First-principles data

Al4N3P (Pm) by DFT-r2SCAN → volume 12.4 Å³ per atom
CuF6Sn (P-1) by DFT-PBEsol → volume 13.4 Å³ per atom [expt.: volume = 13.44 Å³/atom (diffraction)]
HfZr2S6 (P-31m) by HSE06+D3 → volume 23.1 Å³ per atom
As2NiSrTi (I-4m2) by SevenNet-0 (machine-learned potential) → volume 20.4 Å³ per atom
CGe3Pb5Sn (R3m) by r2SCAN+rVV10 → volume 27.2 Å³ per atom
MgCrF6 (P312) by DFT-PBEsol → volume 11.3 Å³ per atom [expt.: MgCrF6 (R-3): volume = 12.29 Å³/atom (diffraction)]
Cd4SSeTe2 (Pm) by DFT-PBEsol → volume 30.2 Å³ per atom
Al4As2CdPSbSe (Pm) by DFT-r2SCAN → volume 24.6 Å³ per atom
Ag6Au (Fmmm) by DFT-r2SCAN → volume 17.3 Å³ per atom
Cd2Zn3Hg3S2Te6 (C2) by DFT-PBEsol → volume 29.4 Å³ per atom
BiHO6Se2 (Cc) by PET-MAD-S 1.6+D3(BJ) (machine-learned potential) → volume 14.6 Å³ per atom
Rb2P2MnS6 (P21/c) by MACE-MPA-0 (machine-learned potential) → volume 27.4 Å³ per atom [expt.: volume = 25.81 Å³/atom (293 K, diffraction)]
Mn2TiSe4 (Cm) by DFT-PBEsol → volume 17.9 Å³ per atom
BaBi2HgSr (Cmc2_1) by DFT-r2SCAN → volume 37.2 Å³ per atom
AlNaSi (P4/nmm) by PET-OMAD-S (machine-learned potential) → volume 20.5 Å³ per atom [expt.: volume = 21.03 Å³/atom (diffraction)]
In3Na4RhSe8 (R-3m) by DFT-HSE06 → volume 23.2 Å³ per atom